Calculated properties

PBE predicts that AlB2-type TiB2 in P6/mmm has a volume of 8.5 Å³/atom. Experimentally, TiB2 (P6/mmm) has a volume of 8.55 Å³/atom (diffraction).
PBEsol predicts that AlGa₂In₂Sb₅ in F222 (remark: doubtful: it relaxed to a cell whose proportions differ from the given one's by over 8%) has a volume of 31.1 Å³/atom.
r²SCAN predicts that In₂Ag₂SeS₃ in C2 has a volume of 25.4 Å³/atom.
PBEsol predicts that SnSi₂CGe₂ in Imm2 has a volume of 19.0 Å³/atom.
PBEsol gives HfZrTi2S8 in Pm (-1.2% biaxial strain in the (001) plane) a volume of 18.0 Å³/atom.
LDA predicts that Al₂Ga₂AsSb₃ in R3m (uniaxially strained by -0.75% along [0001]) has a volume of 26.5 Å³/atom.
PET-OMAD-S (machine-learned potential) gives Si6C5Ge in Cm a volume of 11.8 Å³/atom.
MACE-MPA-0 (machine-learned potential) predicts that SnSiO₄ in P2 has a volume of 17.8 Å³/atom.
MACE-MPA-0 (machine-learned potential) gives TlSc₃N in Pm3̄m a volume of 18.1 Å³/atom.
PBEsol gives HfWTi2O8 in Pmmm (+2.4% biaxial strain in the (001) plane) a volume of 11.6 Å³/atom.
PBEsol gives tetragonal CsO2 in I4/mmm a volume of 22.3 Å³/atom. When it is measured, the volume is 24.55 Å³/atom (diffraction).
PET-MAD-S 1.6 (machine-learned potential) predicts that Sn₂PbCaO₆ in Pmm2 (P = 2.5 GPa) has a volume of 13.2 Å³/atom.